{"formula": "NbRuAl2", "sg": "I-4m2", "case": "Cu substituting for Ru, 1 in 8", "xc": "GGA-PBEsol", "density of states within about 0.4 eV of the Fermi level [states/eV per atom]": 0.551}
{"formula": "chalcopyrite BeSiAs2", "case": "(1 1 0) surface plane, film thickness 7.5 Å", "xc": "r²SCAN", "calculated band gap [eV]": 0.74}
{"formula": "Ga2InP2As", "sg": "Imm2, orthorhombic", "case": "tin at the arsenic position, on 1 of 5 sublattice sites", "xc": "GGA-PBEsol", "substitution energy [eV]": 1.51}
{"formula": "Ta3B4", "sg": "Immm, orthorhombic", "xc": "MS2", "density of states within about 0.4 eV of the Fermi level [states/eV per atom]": 0.274}
{"formula": "beta-InSe", "sg": "P63/mmc", "case": "sheet, 3 layers", "xc": "PBE+D3(BJ)", "ionization potential [eV]": 5.52}
{"formula": "Al2GaN3", "sg": "P63mc, hexagonal", "case": "germanium at the gallium position, on 1 of 8 sublattice sites", "xc": "GGA-PBE", "lattice constant a [Å]": 3.163, "lattice constant c [Å]": 15.37, "mean distance from the doped site to its 4 nearest neighbours [Å]": 1.962, "change in volume per atom [%]": 0.791}
{"formula": "ordered Zr0.5Ti0.5O2", "sg": "Pmc21, orthorhombic", "xc": "RPBE", "calculated widest gap near the Fermi level [eV]": 2.798, "calculated gap between filled and empty levels [eV]": 2.798, "measured": "Zr0.5Ti0.5O2 (alloy, Pbcn): band gap = 3.65 eV (diffuse reflectance at room temperature)"}
{"formula": "Mo3WSe2Te6", "sg": "Pm, monoclinic", "case": "two-dimensional (2D) nanosheet, 1-layer slab", "xc": "PBE+D3(BJ)", "energy of formation [eV per atom]": -0.21}
{"formula": "Ga2In3P2As3", "sg": "R3m, rhombohedral", "case": "(11-20) surface plane, film thickness 4.1 Å", "xc": "r²SCAN", "mean distance to the nearest neighbour [Å]": 2.438, "distance between the film's outermost nuclei [Å]": 2.886, "shortest distance between two atoms [Å]": 2.319}
{"formula": "Mo", "sg": "Im-3m", "xc": "GGA-PBE", "Poisson's ratio (Hill average)": 0.303, "longitudinal speed of sound in a polycrystal [km/s]": 6.431, "transverse speed of sound in a polycrystal [km/s]": 3.420, "elastic Debye temperature [K]": 453.4, "measured": "Poisson's ratio = 0.31 (293 K), longitudinal speed of sound = 6475 m/s (293 K), transverse speed of sound = 3350 m/s (298 K), Debye temperature = 377 K (b.c.c., 298 K)"}
{"formula": "Al2O3 (alumina)", "case": "(100)-oriented film, thickness of about 12 Å, with substitution of the outermost Al by In", "xc": "GGA-PBE", "electron affinity [eV]": 3.49}
{"formula": "ZrHfO4", "sg": "P-4m2", "case": "under +1% of biaxial strain in the (001) plane", "xc": "AM05", "calculated widest gap near the Fermi level [eV]": 3.955, "calculated gap between filled and empty levels [eV]": 3.955}
{"formula": "Ga3As2Sb", "sg": "Cm, monoclinic", "case": "neutral antimony-on-gallium antisite defect (next to 2 As and 2 Sb), supercell of 30 atoms", "xc": "GGA-PBE", "mean outward shift of the defect site's first shell of neighbours [Å]": 0.254, "largest shift of a host atom [Å]": 0.343}
{"formula": "Se (selenium)", "sg": "C2, monoclinic", "xc": "HSE06", "calculated band gap [eV]": 1.12, "measured": "Se (hexagonal, P3121): band gap = 1.74 eV (300 K)"}
{"formula": "ordered Sc0.5Ga0.5N", "sg": "R-3m, rhombohedral", "case": "neutral vacant scandium site, 28 atoms per supercell, pure elements as reference", "xc": "MACE-MPA-0 (machine-learned potential)", "defect formation energy [eV]": 5.02}
{"formula": "Sn4Te3S3Se2", "case": "sheet", "xc": "PET-OMAD-S (machine-learned potential)", "energy of mixing from Sn2S3Se and Sn2Te3Se as such sheets [meV/atom]": 19.70}
{"formula": "In2BAs3", "sg": "Imm2, orthorhombic", "case": "(1 0 0) surface plane, film thickness 7.8 Å", "xc": "GGA-PBEsol", "electron affinity [eV]": 4.31}
{"formula": "Zn6SeTe5", "sg": "C2, monoclinic", "case": "(1 0 0) surface plane, film thickness 6.4 Å", "xc": "GGA-PBEsol", "ionization potential [eV]": 5.32}
{"formula": "calcite-type vanadium borate", "xc": "SevenNet-0 (machine-learned potential)", "volume [Å³ per atom]": 9.4, "measured": "volume = 8.64 Å³/atom (diffraction)"}
{"formula": "Zr4GeSb7", "sg": "Pm, monoclinic", "case": "neutral interstitial antimony, 24 atoms per supercell, pure elements as reference", "xc": "MACE-MPA-0 (machine-learned potential)", "defect formation energy [eV]": 4.41}
{"formula": "Rh2P", "sg": "Fm-3m", "case": "neutral Rh-on-P antisite, 24-atom cell", "xc": "GGA-PBE", "density of states within about 0.4 eV of the Fermi level [states/eV per atom]": 0.565}
{"formula": "Mo4S2Se3Te3", "sg": "P3m1", "xc": "r2SCAN+rVV10", "calculated gap between filled and empty levels [eV]": 0.020}
{"formula": "Rb2Al2As2O7", "sg": "Imm2", "xc": "LAK", "remark": "doubtful: it includes the strain energy of another functional's geometry", "energy of formation [eV per atom]": -2.38}
{"formula": "rutile germanium dioxide", "case": "neutral vacant germanium site, 24-atom supercell, O-rich conditions", "xc": "GGA-PBE", "defect formation energy [eV]": 6.22}